| Formula | Symmetry | Case | Functional | Remark | Result | lab value |
|---|---|---|---|---|---|---|
| NbTiSiGe | #47 | external pressure of 5 GPa | optB88-vdW | - | atomic volume 15.8 Å³/atom | - |
| WMoSe₆ | #38 | - | DFT-PBEsol | - | ρ 5.298 g/cc; nearest-neighbor distance averaged over all atoms 2.330 angstrom; a 9.325 angstrom; unit-cell parameter b 6.822 angstrom; c 7.426 angstrom; average first-shell bond length around the Se site 2.364 angstrom | - |
| theta-aluminum oxide | - | - | DFT-PBEsol | - | E_f -3.11 eV atom⁻¹ | Al2O3 (phase not stated): formation enthalpy = -1676 kJ/mol (298.15 K) |
| α-cristobalite SiO2 | P41212 | - | SevenNet-0 (machine-learned potential) | - | atomic volume 15.4 Å³/atom | volume = 14.35 Å³/atom (diffraction) |
| wurtzite ZnO | P63mc | - | DFT-PBE | - | calculated VBM–CBM gap 0.79 eV | band gap = 3.3 eV (hexagonal) |
| K2NiF4-type strontium orthostannate | #139 | (110)-plane biaxial strain: -0.8% | DFT-PBEsol | doubtful | direction-averaged hole mass mh (harmonic mean) 1.322 m_0 | - |
| rhombohedral perovskite lanthanum gallate | - | (0001)-plane biaxial strain: +1.5% | DFT-PBEsol | - | calculated lowest direct band-gap energy E_dir 3.480 eV | unstrained LaGaO3 (orthorhombic perovskite, Pnma): band gap = 4.4 eV |
| Cu₂GeTe₃ (copper germanium telluride) | #44 | (100)-plane biaxial strain: -1% | DFT-PBEsol | - | longest Ge–X distance (X = first-shell neighbor) 2.695 angstrom; relative change in the (100) interplanar spacing 0.984 % | - |
| AgCu2Sn | F-43m | - | DFT (LDA) | - | E_f 0.11 eV atom⁻¹ | - |
| Li4BaSe2I2 | P4/mmm | - | DFT-PBEsol | - | E_f -1.37 eV atom⁻¹ | - |
| Cu₂GaAlO₄ | #164 | - | DFT (r2SCAN) | - | electron effective mass 0.55 m_0 | - |
| FeNiB | #69 | (010)-plane biaxial strain: -2% | DFT-PBE | - | D(E) averaged from about 0.2 eV below to about 0.2 eV above EF 0.805 states/eV per atom; spin polarisation of the electronic states near the Fermi level -12.30 %; largest local magnetic moment (spin contribution) 1.745 μB; strain energy per atom 10.81 meV atom⁻¹; mean in-plane stress (negative in compression) -9.343 GPa | - |
| In2PSb | P3m1 | on the lattice of In2PAs | MACE-MPA-0 (machine-learned potential) | without LO-TO splitting | maximum zone-center phonon frequency (no LO-TO splitting) 321 cm-1 | - |
| ZrNb3C2N2 | P-3m1 | P-3m1 order with 12% unlike pairs | DFT-PBEsol | - | calculated VBM–CBM gap 0.00 eV | - |
| Hf₂Sn₂TeS₃Se₄ | - | freestanding sheet, in-plane strain: +2%, biaxial | DFT-PBEsol | - | conduction band minimum below the vacuum level 5.70 eV | - |
| Pb3HfTi2O9 | P4mm | - | DFT-PBE | - | atomic volume 14.1 Å³/atom | - |